## Dy3Cu4Ge4 [Immm]
r²SCAN results
V/N: 17.3 Å^3/atom
experimental value: volume = 17.48 Å³/atom (diffraction)

## La2Ti3VO10 [C222]
r²SCAN+U results
V/N: 11.9 Å^3/atom

## LaAgAs2 [Pbcm]
r²SCAN results
V/N: 23.0 Å^3/atom

## Mg3Ga2Cr12Se24 [I-4m2]
r²SCAN results
V/N: 21.9 Å^3/atom

## Sr2Pd3Bi [R-3m]
r²SCAN results
V/N: 22.9 Å^3/atom

## MgPtSi [Pnma]
r²SCAN results
V/N: 16.0 Å^3/atom

## NdP3O9·3H2O [P-6]
r²SCAN results
V/N: 10.7 Å^3/atom

## ScMnCu4Al2 [P4/mmm]
r²SCAN results
V/N: 13.8 Å^3/atom